zircon dysprosium orthovanadate; r2SCAN+rVV10; volume 13.2 Å³ per atom [measured: volume 13.42 Å³/atom (diffraction)]
GeMnTm in #62; DFT-r2SCAN; volume 19.1 Å³ per atom [measured: volume 18.95 Å³/atom (diffraction)]
Li3AuO3 in P42/mnm; r2SCAN+rVV10; volume 10.4 Å³ per atom [measured: volume 10.60 Å³/atom (diffraction)]
O<sub>12</sub>W<sub>2</sub>Y<sub>5</sub> in #12; r2SCAN+U; volume 13.2 Å³ per atom
BaMg<sub>2</sub>Se<sub>3</sub> in #71; r2SCAN+rVV10; volume 26.1 Å³ per atom
WRh2Zn in Fm-3m; DFT-r2SCAN; volume 14.3 Å³ per atom
CaGe<sub>4</sub>O<sub>12</sub>Y<sub>2</sub> in #125; r2SCAN+rVV10; volume 13.3 Å³ per atom
PtSr<sub>2</sub>Zn<sub>3</sub> in #69; DFT-r2SCAN; volume 24.1 Å³ per atom
S<sub>4</sub>Sn<sub>3</sub>Sr in #6; r2SCAN+rVV10; volume 24.9 Å³ per atom
Bi<sub>4</sub>S<sub>3</sub>Se<sub>3</sub> in #160; HSE06+D3; volume 26.1 Å³ per atom
DyCo3Si2 in #74; DFT-r2SCAN; volume 13.2 Å³ per atom
Ac3SnSe2 in C2/c; r2SCAN+rVV10; volume 34.3 Å³ per atom